DFT results

hafnium titanate (HfTiO4) [P-421m], biaxial ε∥ = +1%, (001) plane; GGA-PBEsol (remark: doubtful); me*: 3.01 m0
ZrRuFeAl [F-43m]; PBEsol+DMFT; maximum dynamically screened moment of a d shell in the paramagnetic state: 0.690 μB; largest instantaneous d-electron local moment: 1.823 μB; mass enhancement m*/m: 1.549
MnIr2Sn4 [R-3m]; PBEsol+SOC (remark: not the ground state); theoretical bandgap: 0.0 eV
YPtAu4 [F-43m]; DFT-LDA; near-Fermi-level density of states (DOS, window half-width ≈ 0.2 eV): 0.521 states/eV per atom
RbNa2Cu3P2 [R-3m]; GGA-PBEsol; bulk modulus K: 36 GPa
lithium aluminum selenide (LiAlSe2) [Pmm2]; GGA-PBEsol; strong-absorption onset (α = 10 μm⁻¹): 3.874 eV; power reflection coefficient at 589 nm: 19.45 %; 589 nm refractive index: 2.578; imaginary refractive index (589 nm): 0.001; 193 nm refractive index: 2.516; imaginary refractive index (193 nm): 1.782
Ti2Co3NiSi4 [C222]; r²SCAN; atomic volume: 13 Å³ per atom
MnFe2In [P4/mmm]; GGA-PBEsol; theoretical bandgap: 0.0 eV
LiAg2BiSe4 [I-4]; PET-MAD-S 1.6 (machine-learned potential); bulk modulus K: 35 GPa
TaNi3 [Pmmn], +1% uniaxial strain along [100]; r²SCAN; unit-cell parameter a: 4.253 Å; b lattice parameter: 5.054 Å; c-axis lattice parameter: 4.493 Å; density ρ: 12.28 g/cm3; nearest-neighbor distance averaged over all atoms: 2.500 Å; shortest Ni nearest-neighbour distance: 2.490 Å; vs expt.: TaNi3 (Pmmn): a = 4.25, b = 5.114, c = 4.542 Å (diffraction, on the paper's own axes)
Sr3CuRuO6 [C2/c]; GGA-PBEsol; density ρ: 5.862 g/cm3; nearest-neighbor distance averaged over all atoms: 2.119 Å; unit-cell parameter a: 9.250 Å; b lattice parameter: 9.633 Å; c-axis lattice parameter: 6.661 Å; lattice angle β of the conventional cell: 92.03 degrees
SrCd2F6 [C2/m]; r²SCAN; average distance from the Cd site to its 6 nearest neighbors: 2.244 Å
CaMg2Hg3O6 [C2/m]; GGA-PBEsol; E_f: -1.6 eV/atom
Ge7C [P-43m], +1.6% biaxial strain in the (111) plane; PBEsol+D3(BJ); near-Fermi-level density of states (DOS, window half-width ≈ 0.2 eV): 0.093 states/eV per atom
Pd4Cu3Ga [Cmmm], Cmmm order with 33% unlike pairs; GGA-PBEsol; atomic volume: 13 Å³ per atom
CoCrS2Br2, 2D slab, uniaxially strained by -1% along a shortest lattice vector; DFT-LDA; largest local magnetic moment (spin contribution): 2.620 μB